First-principles data

Q: What does SevenNet-0 (machine-learned potential) give for LiCuSiS3 (P1) (2/2 SL)?
A: The volume per atom is 18.6 Å^3/atom.

Q: What does SevenNet-l3i5+D3(BJ) (machine-learned potential) give for RbTlK2Cd2O4 (P4mm) (1/1 SL)?
A: The volume per atom is 22.5 Å^3/atom.

Q: What does r2SCAN give for A15 V3Ir (Pm-3n)?
A: The volume per atom is 13.5 Å^3/atom.
As measured, V3Ir (Pm-3n) has a volume of 13.70 Å³/atom (diffraction).

Task: estimate the HSE06 result for Ti2ZnCdMg4 (P4/mmm) (2 + 2 superlattice).
Answer: volume per atom 18.8 Å^3/atom

Task: estimate the optB88-vdW result for Hf2Ru2SiGe (P-6m2) (1 + 1 superlattice).
Answer: volume per atom 16.6 Å^3/atom

Q: What does AM05 give for rock-salt mercuric telluride (Fm-3m)?
A: The volume per atom is 27.3 Å^3/atom.
Experimentally, HgTe (F-43m) has a volume of 33.50 Å³/atom (diffraction).

Task: estimate the SG4 result for In2SeS (P4/mmm) (3/3 SL).
Answer: volume per atom 23.0 Å^3/atom

Q: What does PET-MAD-S 1.6 (machine-learned potential) give for BaSrS6 (Pc) (2/2 SL)?
A: The volume per atom is 26.9 Å^3/atom.

Task: estimate the AFQMC result for rock-salt potassium bromide.
Answer: volume per atom 34.7 Å^3/atom
Experiment gives KBr (Fm-3m) a volume of 35.94 Å³/atom (diffraction).

Task: estimate the PBEsol result for CsCl-type MgLi.
Answer: volume per atom 19.9 Å^3/atom

Q: What does r2SCAN give for Cu2InGaO4 (R-3m) (2/2 SL)?
A: The volume per atom is 12.3 Å^3/atom.

Q: What does PBEsol give for Hg2SnGeP4 (I-4)?
A: The volume per atom is 23.6 Å^3/atom.

Task: estimate the EAM (force field) result for Pt2Pd2Fe3Co3 (Pmm2) (1 + 1 superlattice).
Answer: volume per atom 12.6 Å^3/atom

Task: estimate the r²SCAN+D3(BJ) result for Hf2Zr2RuRh3 (Amm2) (1/1 SL).
Answer: volume per atom 17.4 Å^3/atom

Q: What does r²SCAN+rVV10 give for TiVMo2Se4Te4 (P3m1) (2/2 SL)?
A: The volume per atom is 23.6 Å^3/atom.

Q: What does PBEsol give for La2Cu2Zn4SiGe (Pmm2) (1/1 SL)?
A: The volume per atom is 18.0 Å^3/atom.